According to DFT (PBEsol), MnFe2PdNi12 (R-3m, No. 166) has a density of states within about 0.4 eV of the Fermi energy of 1.057 states/eV per atom, a spin polarization near E_F of -40.47 % and a maximum local spin moment of 2.917 Bohr magnetons. At the DFT (PBE) level, YScInN3 (I4mm, No. 107) (-1% biaxial strain in the (100) plane) shows a cell parameter along the c axis of 14.03 Å, a mass density of 6.180 g/cm^3, a nearest-neighbor distance averaged over all atoms of 2.268 Å, a d_min(In–first shell) of 2.263 Å, a maximum first-shell In–neighbour separation r_max of 2.522 Å and a strain perpendicular to the (100) plane of 0.567 %. At the PET-MAD-S 1.6 (machine-learned potential) level, ordered RuGe0.25Si0.75 (R3, No. 146) shows a G_H of 69.37 GPa, an E_Hill of 181.6 GPa, an elastic stiffness constant C11 of 265.6 GPa, an elastic stiffness constant C12 of 111.3 GPa, an elastic stiffness constant C13 of 98.51 GPa and an elastic stiffness constant C33 of 278.8 GPa. According to DFT (PBE), Ga2AlAs2Sb (P3m1, No. 156) has a formation energy from the elements of -0.29 eV/atom. At the MACE-MPA-0 (machine-learned potential) level, TaNbS4 (P-3m1) (remark: doubtful: it includes the strain energy of another functional's geometry) shows a formation energy from the elements of -1.03 eV/atom. At the DFT (LDA) level, rock-salt YTe (Fm-3m) shows a volume of 27.4 A^3/atom. Experimentally, YTe (Fm-3m) has a volume of 28.30 Å³/atom (diffraction). At the PBE+U level, CrNbF6 (I4/mmm, No. 139) shows a maximum local spin moment of 3.603 Bohr magnetons. According to DFT (PBE), YCr2Ga3 (P6/mmm) has a magnetic moment per atom of 0.00 Bohr magnetons per atom. At the DFT (PBEsol) level, Ba3ZrSn2O9 (P4/mmm, No. 123) shows a directionally averaged hole effective mass (harmonic mean) of 1.383 mₑ. According to DFT (PBE), PbSi5 (P2/m, No. 10) has a volume of 23.1 A^3/atom. According to DFT (PBE), ordered Cd0.5Hg0.5S (P-4m2, No. 115) has an elastic stiffness constant C33 of 64.11 GPa, an elastic stiffness constant C44 of 24.73 GPa, a Voigt-Reuss-Hill Poisson ratio ν_VRH of 0.357, an isotropic aggregate V_P of 3.551 km s⁻¹, an isotropic aggregate V_S of 1.675 km s⁻¹ and a Debye temperature from elastic constants of 188.3 K. According to PET-OMat-S (machine-learned potential), ordered AlSb0.25P0.25As0.5 (Pm, No. 6) has a formation energy from the elements of -0.39 eV/atom. At the DFT (PBE) level, Pb3CdS4 (Pmmm) (-1% biaxial strain in the (001) plane) (remark: doubtful: the gap is so narrow that the bands may be crossed or inverted) shows a calculated minimum vertical band gap of 0.226 eV. At the PBE+D3(BJ) level, Te (C2/m, No. 12) shows a mean magnitude of the group velocity on the Fermi surface of 8.955 10⁵ m/s, a G_H of 10.42 GPa, an E_Hill of 29.22 GPa, a Voigt-Reuss-Hill Poisson ratio ν_VRH of 0.402, an isotropic aggregate V_P of 3.054 km s⁻¹ and an isotropic aggregate V_S of 1.236 km s⁻¹. As measured, Te (P3121) has a Young's modulus of 41 GPa. As measured, Te (P3221) has a transverse speed of sound of 1.41 km/s (polycrystal, 98% dense, ultrasonic pulse-echo). As measured, Te (hexagonal, P3121) has a Poisson's ratio of 0.33 and a longitudinal speed of sound of 2.61 km/s (293 K). As measured, Te (trigonal, P3121) has a shear modulus of 16 GPa. At the EAM (force field) level, Pd3Au5 (I4/mmm, No. 139) shows an elastic stiffness constant C44 of 53.09 GPa. At the DFT (LDA) level, Pd4Au3Ag2Sn3 (P-3m1, No. 164) shows a density of states within about 0.4 eV of the Fermi energy of 0.398 states/eV per atom. At the DFT (PBEsol) level, Zr3Ni3Sb4 (I-43d, No. 220) shows a volume of 18.3 A^3/atom. In experiments on it, the volume is 18.60 Å³/atom (295 K, diffraction). According to DFT (r2SCAN), Mg3Pb3Zn2S8 (C2/m, No. 12) (on the lattice of Mg3Cd3Zn2S8) has an electron band mass of 0.39 mₑ. At the r2SCAN+D3(BJ) level, SnGeSi2O8 (P3) shows an electron band mass of 0.59 mₑ. At the PET-OMat-S (machine-learned potential) level, WMo2N3 (P-6m2) shows an incompressibility of 350 GPa. According to DFT (PBEsol), beta-MnO2 (P42/mnm) has a density of states within about 0.2 eV of the Fermi energy of 0.244 states/eV per atom and a maximum local spin moment of 2.159 Bohr magnetons. Measurements on it find an ordered moment of 2.34 μB (rutile, for Mn, neutron scattering). According to DFT (PBE), CdP2 (I4122, No. 98) has a calculated bandgap energy of 0.64 eV. In the lab, CdP2 (phase not stated) shows a band gap of 1.93 eV (approximate). According to DFT (r2SCAN), cristobalite-type BPO4 (-1% uniaxial strain along [110]) has an electron band mass of 0.56 mₑ. According to DFT (PBE), CdZnTe2 (P-4m2) (+0.8% uniaxial strain along [001]) has a volume of 32.8 A^3/atom.